Computed values

| Compound | Symmetry | Case | Method | Remark | Result | experiment |
|---|---|---|---|---|---|---|
| TiAg | P4/mmm | - | r2SCAN | - | density of states within about 0.4 eV of the Fermi energy 1.179 states/eV per atom; largest normal-mode wavenumber at the simulation cell's Brillouin-zone center 262.7 cm^-1 | - |
| Be$_{2}$Cd$_{3}$Se$_{5}$ | R3m | - | PBEsol | without LO-TO splitting | maximum zone-center phonon frequency (no LO-TO splitting) 543 cm^-1 | - |
| HfRePtSe6 | P3m1 | - | r2SCAN+rVV10 | - | magnetic moment per atom 0.29 μB/atom | - |
| YPdCu2 | Fm-3m | - | PBEsol | - | density of states within about 0.4 eV of the Fermi energy 0.534 states/eV per atom; largest normal-mode wavenumber at the simulation cell's Brillouin-zone center 197.5 cm^-1 | - |
| AuMnS2 | R-3m | - | SevenNet-l3i5 (machine-learned potential) | - | arithmetic mean of the Voigt and Reuss shear moduli 32.10 GPa; E$_{Hill}$ 87.53 GPa; c$_{11}$ 133.4 GPa; c$_{12}$ 81.96 GPa; c$_{13}$ 72.52 GPa; c$_{33}$ 281.6 GPa | - |
| Ca$_{2}$Pt$_{3}$Rh | R-3m | - | HSE06 | - | density of states within about 0.2 eV of the Fermi energy 0.312 states/eV per atom; arithmetic mean of the Voigt and Reuss shear moduli 71.40 GPa; E$_{Hill}$ 183.7 GPa; c$_{11}$ 250.6 GPa; c$_{12}$ 101.0 GPa; c$_{13}$ 84.15 GPa | - |
| Pb$_{4}$HgS$_{3}$Se$_{2}$ | R3m | - | HSE03+SOC | - | calculated direct band gap 0.925 eV | - |
| CdHg$_{2}$ZnTeS$_{3}$ | Amm2 | - | HSE06 | - | ΔE$_{mix}$ vs. Amm2 CdHg$_{2}$ZnTe$_{4}$ and Amm2 CdHg$_{2}$ZnS$_{4}$ 10.60 meV/atom | - |
| In$_{3}$Al$_{3}$NP$_{5}$ | P3m1 | under uniaxial strain of +1% in the [1-100] direction | rMS-RPBEl | - | strain energy 0.584 meV/atom; uniaxial normal stress (compression negative) 1.023 GPa | - |
| Cu$_{2}$SO | Fmmm | - | MS1 | - | formation energy from the elements -0.25 eV per atom | - |
| Zn2BiS | R-3m | - | r2SCAN+rVV10 | - | formation energy from the elements -0.24 eV per atom | - |
| LuTe | P-6m2 | on the lattice of ZrTe | LDA | - | minimum optical phonon frequency ω$_{min}$ at the Γ point (imaginary modes negative) 172.2 cm^-1 | - |
| Mg2ZnO3 | Cc | - | LDA | - | calculated energy gap 2.25 eV | - |
| K$_{2}$HfTaO$_{6}$ | Fm-3m | - | PBEsol | - | polycrystalline Poisson's ratio ν (Hill average) 0.258; v$_{L}$ (polycrystal) 6.773 km/s; polycrystalline transverse sound velocity 3.869 km/s; Debye temperature derived from elastic moduli 538.7 K | - |
| Hf2ZrTiO8 | Cmm2 | -2.4% biaxial strain in the (001) plane | r2SCAN+rVV10 | - | strain energy 17.22 meV/atom; average in-plane stress (σ$_{xx}$ + σ$_{yy}$)/2 (tensile > 0) -9.809 GPa | - |
| ScMoFe$_{4}$ | F-43m | - | AM05+SOC | - | density of states within about 0.2 eV of the Fermi energy 1.454 states/eV per atom; maximum site-projected spin moment 1.797 μ_B; magnitude of the largest atomic orbital magnetic moment 0.058 μ_B | - |
| In5P3Sb2 | Imm2 | - | LDA | - | calculated energy gap 0.00 eV | - |
| AlB3P2As2 | P3m1 | +2% biaxial strain in the (0001) plane | r2SCAN | - | minimum optical phonon frequency ω$_{min}$ at the Γ point (imaginary modes negative) 76.54 cm^-1 | - |
| magnesium carbodiimide | I-4m2 | - | r2SCAN | - | minimum optical phonon frequency ω$_{min}$ at the Γ point (imaginary modes negative) 177.8 cm^-1; mean high-frequency relative permittivity 2.714; mean long-wavelength refractive index 1.647; birefringence (n$_{e}$ − n$_{o}$) 0.418 | - |
| boron antimonide | P4$_{2}$/mnm | - | r2SCAN | - | minimum optical phonon frequency ω$_{min}$ at the Γ point (imaginary modes negative) 32.09 cm^-1 | - |
| CuMnAs | P4/nmm | -2% biaxial strain in the (001) plane | PBEsol+DMFT | not the ground state | largest screened d-shell local moment in the paramagnetic phase 2.685 μ_B; largest instantaneous d-shell moment m$_{inst}$ 3.044 μ_B | - |
| hcp Co | P63/mmc | +2% uniaxial strain along [1-100] | HSEsol | doubtful: the cells may differ in a second way, such as a distortion that only some of them made, so their differences needn't come from the stated change | atomic volume 11.4 Å³ per atom | unstrained Co (P63/mmc): volume = 11.07 Å³/atom (diffraction) |
| CaNiSiGe2 | I4mm | - | HSE06 | - | calculated energy gap 0.00 eV | - |
| V$_{2}$ZnN | P6$_{3}$/mmc | at the lattice parameters of Ti$_{2}$ZnN | SG4 | - | density of states within about 0.2 eV of the Fermi energy 0.679 states/eV per atom | - |